* RuCo2Ni2Si10 (#107), at a pressure of 12 GPa: MACE-MPA-0 (machine-learned potential) mean atomic volume 12.8 Å³/atom
* Na2Cd3Se4 (P-43m): PET-OMat-S (machine-learned potential) mean atomic volume 29.4 Å³/atom
* CdZn3S4 (P3m1), +0.8% uniaxial strain along [0001]: DFT (PBE) mean atomic volume 21.6 Å³/atom
* Hg2SeS (P-4m2): DFT (PBEsol) mean atomic volume 27.1 Å³/atom
* BiSbS3 (#160): PBE+D3(BJ) mean atomic volume 24.5 Å³/atom
* In3AlGa2N6 (#157), -1.5% [0001] uniaxial strain: GFN1-xTB (tight binding) mean atomic volume 14.8 Å³/atom
* RuIrSi4 (#166): PET-OMat-S (machine-learned potential) (remark: doubtful: it relaxed to a cell whose proportions differ from the given one's by over 8%) mean atomic volume 15.5 Å³/atom
* RuCoNiSi6 (#107), at a pressure of 1.5 GPa: DFT (PBEsol) mean atomic volume 13.3 Å³/atom
* thallium fluoride (#225): r2SCAN meta-GGA mean atomic volume 21.5 Å³/atom; vs experiment: TlF (Pma2): volume 21.63 Å³/atom (diffraction)
* SiNbN2 (#156): MACE-MPA-0 (machine-learned potential) mean atomic volume 11.3 Å³/atom
* SmPr2Ni4Sn4 (#71): DFT (PBE) mean atomic volume 21.1 Å³/atom
* LaSO (#64), +0.75% [100] uniaxial strain: r2SCAN meta-GGA mean atomic volume 19.6 Å³/atom; vs experiment: unstrained LaSO (Cmce): volume 19.43 Å³/atom (diffraction)
* NbW3 (#40): r2SCAN+rVV10 mean atomic volume 16.6 Å³/atom
* Ge2HfTiO6 (Fm-3m): DFT (PBEsol) mean atomic volume 12.4 Å³/atom
* RhCu2 (P-3m1): r2SCAN meta-GGA mean atomic volume 12.5 Å³/atom
* CsCaI2Br (Pmmm), +1% biaxial strain in the (001) plane: DFT (PBEsol) mean atomic volume 41.5 Å³/atom
* t-hafnium oxide, biaxially strained by +3% in the (110) plane: revPBE mean atomic volume 12.1 Å³/atom; vs experiment: unstrained HfO2 (P21/c): volume 11.53 Å³/atom (diffraction)
* Ir3Co7 (#156), at a pressure of 10 GPa: DFT (PBEsol) (remark: doubtful: the cell isn't fully relaxed) mean atomic volume 11.4 Å³/atom
* SnC (P63/mmc): WC mean atomic volume 15.7 Å³/atom
* Mo5Ag2 (#69), biaxially strained by -1.5% in the (001) plane: r2SCAN meta-GGA mean atomic volume 15.8 Å³/atom
* MoFeB (#69), biaxially strained by +2% in the (001) plane: SevenNet-0 (machine-learned potential) mean atomic volume 11.1 Å³/atom
* Mn2SeTe (#8), biaxially strained by -2% in the (010) plane: PET-OMat-S (machine-learned potential) mean atomic volume 28.3 Å³/atom
* PtNi7 (#12): DFT (PBEsol) mean atomic volume 11.1 Å³/atom
* MgZnSnGeO6 (#146): DFT (PBEsol) mean atomic volume 10.7 Å³/atom